Task: estimate the SevenNet-l3i5 (machine-learned potential) result for LuYIr₆C₄ (P6/mmm, no. 191).
Answer: ΔH$_{f}$ 0.11 eV per atom

Task: estimate the LDA (VWN) result for SrAl$_{2}$Si$_{2}$ (No. 164).
Answer: density of states within about 0.2 eV of the Fermi energy 0.149 states/eV per atom

Q: What does DFT-PBE give for a neutral Si interstitial in SiSn (P1) (24-atom cell, Si-rich) (remark: doubtful: it includes the strain energy of another functional's geometry)?
A: The defect formation enthalpy ΔH$_{f}$ is 2.56 eV.

Q: What does DFT-PBE give for the (11-20) surface of MgCdSe2 (P3m1) (8.6 Å film)?
A: The CBM depth below vacuum is 4.01 eV.

Q: What does PBE0@PBE give for the (10-11) surface of In2S3 (R-3c) (8.2 Å film)?
A: The CBM depth below vacuum is 4.86 eV.

Q: What does SevenNet-0 (machine-learned potential) give for InScZnO4 (R3m)?
A: The c$_{44}$ is 46.57 GPa.

Task: estimate the r²SCAN+D3(BJ) result for a freestanding sheet of BiTeCl (No. 186) (3 layers).
Answer: harmonic average of the effective mass of holes over crystal directions 1.573 m_0

Q: What does DFT (LDA) give for the (010) surface of GaB2N2As (Cm) (6.0 Å film) (remark: doubtful: the cells may differ in a second way, such as a distortion that only some of them made, so their differences needn't come from the stated change)?
A: The surface energy is 0.16 J m-2.

Task: estimate the DFT (r2SCAN) result for the point defect Cl$_{\mathrm{Te}}$ (site 2 of 2) in In$_{4}$Te$_{3}$ (No. 166) (8.33% Cl).
Answer: density of states within about 0.4 eV of the Fermi energy 0.392 states/eV per atom

Q: What does PBE+D3 give for Bi2Sb2Se3Te3 (Cm)?
A: The calculated bandgap energy is 0.16 eV.

As measured, Mo2S3Se (alloy, P63/mmc) has an optical gap of 1.79 eV (1 layer, photoluminescence).
Task: estimate the hybrid DFT (HSE06) result for a neutral S vacancy (site 3 of 3) in Mo2S3Se (Pmn21) (24-atom cell).
Answer: calculated max. energy gap near E$_{F}$ 0.608 eV and calculated highest occupied to lowest unoccupied eigenvalue gap 0.608 eV

Q: What does SevenNet-0 (machine-learned potential) give for the (101) surface of Th3Si2 (P4/mbm) (3.6 Å film)?
A: The surface energy is 1.34 J m-2.

Q: What does hybrid DFT (HSE06) give for the point defect Cd$_{\mathrm{Sc}}$ in LuScSi$_{2}$O$_{7}$ (No. 5) (1 in 4)?
A: The calculated max. energy gap near E$_{F}$ is 5.665 eV, the calculated highest occupied to lowest unoccupied eigenvalue gap is 0.108 eV, the net spin magnetic moment per cell is 1 μ_B and the maximum atom-resolved spin moment is 0.190 μ_B.

Task: estimate the DFT (r2SCAN) result for a (100)-oriented surface of TaW (No. 65) (6.4 Å film).
Answer: surface energy 3.78 J m-2

Q: What does DFT-PBE give for a (111)-oriented surface of Cu3Au-type Pd$_{3}$Sn (4.7 Å film)?
A: The average nearest-neighbor distance is 2.797 Å, the distance between the top and bottom atomic planes of the slab is 2.334 Å and the minimum interatomic distance is 2.790 Å.

Q: What does DFT (r2SCAN) give for the point defect Ti$_{\mathrm{V}}$ in Na$_{3}$VO$_{4}$ (No. 121) (1 in 4)?
A: The net spin magnetic moment per cell is 1 μ_B and the maximum atom-resolved spin moment is 0.220 μ_B.

Experiment gives CaB6 (Pm-3m) a formation enthalpy of -28.6 kcal/mol (298 K).
Task: estimate the DFT (r2SCAN) result for CaB$_{6}$ (No. 221).
Answer: ΔH$_{f}$ -0.48 eV per atom

Q: What does DFT-PBE give for the (101) surface of L10 NiFe (P4/mmm) (10.1 Å film) (remark: doubtful: it includes the strain energy of another functional's geometry)?
A: The surface energy is 2.14 J m-2.

Task: estimate the DFT-PBEsol result for Sr2GaVO6 (Fm-3m).
Answer: average high-frequency dielectric constant 6.343

Task: estimate the DFT-PBEsol result for Pd$_{2}$TeSe (No. 187).
Answer: density of states within about 0.4 eV of the Fermi energy 0.529 states/eV per atom and alloy formation enthalpy from the P63/mmc parent compounds PdSe and PdTe 11.27 meV atom⁻¹

Q: What does Stillinger-Weber (force field) give for Hg$_{4}$Zn$_{4}$SeS$_{3}$Te$_{4}$ (No. 6)?
A: The Voigt–Reuss–Hill shear modulus is 19.31 GPa, the isotropic Young's modulus in the Voigt–Reuss–Hill (VRH) scheme is 52.95 GPa, the highest phonon frequency at q = 0 for the cell used in the calculation is 416.9 cm-1 and the alloy formation enthalpy from the R3m parent compounds HgZnSTe and HgZnSeTe is 2.064 meV atom⁻¹.

Q: What does DFT-PBE give for the point defect O$_{\mathrm{N}}$ (next to 1 Ga and 3 In) in InGaN$_{2}$ (No. 160) (1 in 14)?
A: The substitution energy is -2.28 eV.

Q: What does DFT (r2SCAN) give for Pb$_{3}$Zr$_{2}$TiO$_{9}$ (No. 156)?
A: The calculated bandgap energy is 3.21 eV.

Q: What does DFT-PBE give for a (010)-oriented surface of TaWO$_{4}$ (No. 65) (7.1 Å film)?
A: The average nearest-neighbor distance is 1.972 Å, the distance between the top and bottom atomic planes of the slab is 6.995 Å and the minimum interatomic distance is 1.886 Å.

Q: What does DFT (r2SCAN) give for the (110) surface of zinc-blende AlP (F-43m) (15.5 Å film)?
A: The IP is 5.96 eV.

Task: estimate the DFT-PBEsol result for a (100)-oriented surface of Zr$_{5}$C$_{2}$N$_{3}$ (No. 12) (10.9 Å film).
Answer: density of states within about 0.2 eV of the Fermi energy 0.289 states/eV per atom

Q: What does PET-OMat-S (machine-learned potential) give for the point defect Mg$_{\mathrm{Bi}}$ (site 2 of 2) in a sheet of Bi$_{2}$InSbS$_{2}$Te$_{4}$ (1 in 4)?
A: The substitution energy is -1.01 eV.

Task: estimate the r²SCAN+D3(BJ) result for a neutral S-on-Ga antisite (next to 1 Ga and 3 Se) in Ga2SeS (P-6m2) (32-atom cell).
Answer: net spin magnetic moment per cell 1.001 μ_B and maximum atom-resolved spin moment 0.338 μ_B

Task: estimate the DFT-PBEsol result for the neutral point defect V$_{\mathrm{Al}}$ in γ-LiAlO$_{2}$ (32-atom cell).
Answer: calculated max. energy gap near E$_{F}$ 4.169 eV and calculated highest occupied to lowest unoccupied eigenvalue gap 0.325 eV

Q: What does HSE06@PBE give for ZrGeO$_{4}$ (No. 88)?
A: The calculated minimum direct band gap is 6.112 eV.

Task: estimate the DFT (LDA) result for the neutral point defect V$_{\mathrm{Al}}$ in InAlPSb (No. 25) (32-atom cell) (remark: doubtful: the moment doesn't fit the electron count, so bands are partly filled on this k-mesh).
Answer: calculated highest occupied to lowest unoccupied eigenvalue gap 0.000 eV

Q: What does PET-MAD-S 1.6 (machine-learned potential) give for a (11$\bar{2}$0)-oriented surface of InAlSb$_{2}$ (No. 156) (6.8 Å film)?
A: The surface energy is 0.50 J m-2.